{"compound": "TiNbAlN", "space_group": "P-6m2, no. 187", "system": "(11-20) face, film thickness 6.0 Å", "method": "GAM", "theoretical band gap [eV]": 0.0}
{"compound": "Mg2LaAs2", "system": "(10-11) thin film, ≈10-Å-thick layer, indices in the ordered crystal's lattice basis", "method": "HSE06", "theoretical band gap [eV]": 0.0}
{"compound": "SrMgGe", "space_group": "Pnma, no. 62", "method": "LDA", "theoretical band gap [eV]": 0.0}
{"compound": "SrLa2", "space_group": "P-3m1, no. 164", "system": "(10-10) face, film thickness 6.6 Å", "method": "HSE06", "theoretical band gap [eV]": 0.0}
{"compound": "Zr2TiZn3", "space_group": "P4/mmm", "system": "(101) surface, 9.2 Å film", "method": "vdW-DF3-opt1", "theoretical band gap [eV]": 0.0}
{"compound": "CsRbAuCl", "space_group": "R3m", "method": "HSE06", "theoretical band gap [eV]": 3.3}
{"compound": "Np2NSb", "space_group": "R-3m, no. 166", "system": "(11-20) face, film thickness 5.0 Å", "method": "LDA", "theoretical band gap [eV]": 0.0}
{"compound": "HfSiGe5C7", "space_group": "Cm, no. 8", "method": "evGW@r2SCAN", "theoretical band gap [eV]": 2.1}
{"compound": "CsCuBr3", "space_group": "I4/mmm, no. 139", "system": "(100) face, film thickness 11.0 Å", "method": "HSE06", "theoretical band gap [eV]": 0.5, "lab value": "bulk CsCuBr3 (orthorhombic, face-sharing octahedral dimers, C2221): band gap 1.8 eV (powder, 300 K, diffuse reflectance UV-Vis)"}
{"compound": "Ti5Ru4Pd", "space_group": "P4/mmm, no. 123", "system": "(101) face, film thickness 9.0 Å", "method": "r²SCAN", "theoretical band gap [eV]": 0.0}
{"compound": "BaAu2", "space_group": "I4_1/amd, no. 141", "system": "(110) face, film thickness 6.3 Å", "method": "vdW-DF", "theoretical band gap [eV]": 0.0}
{"compound": "MgAl2GeN4", "space_group": "I-42m", "system": "(100) surface, 11.3 Å film", "method": "HSE06", "theoretical band gap [eV]": 0.9}
{"compound": "In5PAs4", "space_group": "Imm2, no. 44", "system": "(010) face, film thickness 10.7 Å", "method": "r²SCAN", "theoretical band gap [eV]": 1.1}
{"compound": "Ga2SbBi", "space_group": "I-42d, no. 122", "method": "HSE06", "theoretical band gap [eV]": 0.0}
{"compound": "Ca2AgC", "space_group": "Cmcm", "method": "GGA-PBEsol", "theoretical band gap [eV]": 0.0}
{"compound": "Zr3Ti3Ge2Si", "space_group": "P-62m, no. 189", "system": "(10-10) face, film thickness 12.1 Å", "method": "HISS", "theoretical band gap [eV]": 0.0}
{"compound": "Zr5RuCo4", "space_group": "P4/mmm, no. 123", "system": "(110) face, film thickness 9.0 Å", "method": "GGA-PBEsol", "theoretical band gap [eV]": 0.0}
{"compound": "LiLuTe2", "space_group": "P-3m1, no. 164", "method": "r²SCAN", "theoretical band gap [eV]": 1.4}
{"compound": "Rb2VF2Cl4", "space_group": "C2/m, no. 12", "system": "(110) face, film thickness 5.6 Å", "method": "HSEsol", "theoretical band gap [eV]": 3.1}
{"compound": "HfPdCu", "space_group": "I4mm, no. 107", "system": "(110) face, film thickness 7.1 Å", "method": "HISS", "theoretical band gap [eV]": 0.0}
{"compound": "VCr3", "space_group": "Cmcm, no. 63", "system": "(010) face, film thickness 8.0 Å", "method": "HSE06", "theoretical band gap [eV]": 0.0}
{"compound": "CdHgS2", "space_group": "P3m1, no. 156", "system": "(11-20) face, film thickness 10.4 Å", "method": "HSE06", "theoretical band gap [eV]": 2.1}
{"compound": "Ti2Mo2Rh", "space_group": "I4/mmm, no. 139", "system": "(110) face, film thickness 8.8 Å", "method": "BEEF-vdW", "theoretical band gap [eV]": 0.0}
{"compound": "Pd3Si4", "space_group": "C2/m, no. 12", "method": "revTPSS", "theoretical band gap [eV]": 0.0}
{"compound": "Ti6PtTe2", "space_group": "P-62m", "method": "HSE06", "theoretical band gap [eV]": 0.0}
{"compound": "SnCl2", "space_group": "C2/m, no. 12", "system": "atomically thin sheet, number of layers: 1", "method": "HSE12", "theoretical band gap [eV]": 3.4, "lab value": "bulk SnCl2 (Pnma): band gap 3.9 eV"}
{"compound": "YPdAuIn", "space_group": "F-43m, no. 216", "method": "rev-vdW-DF2", "theoretical band gap [eV]": 0.0}
{"compound": "Zn2SiO4", "space_group": "I-42m", "system": "(101) surface, 8.1 Å film", "method": "HSE06", "theoretical band gap [eV]": 4.7, "lab value": "bulk Zn2SiO4 (willemite, R-3): band gap 5.4 eV"}
{"compound": "Fe2Pd7", "space_group": "Fmmm, no. 69", "method": "GGA-PBEsol", "theoretical band gap [eV]": 0.0}
{"compound": "Ag5Al2", "space_group": "I4/mmm, no. 139", "system": "(110) face, film thickness 6.5 Å", "method": "GGA-PBEsol", "theoretical band gap [eV]": 0.0}
{"compound": "NaMn3O6", "space_group": "C2/m, no. 12", "system": "(010) face, film thickness 12.6 Å", "method": "HSE06", "theoretical band gap [eV]": 1.3}
{"compound": "SrPS4", "space_group": "P-1, no. 2", "system": "(110) face, film thickness 10.8 Å", "method": "r²SCAN", "theoretical band gap [eV]": 2.6}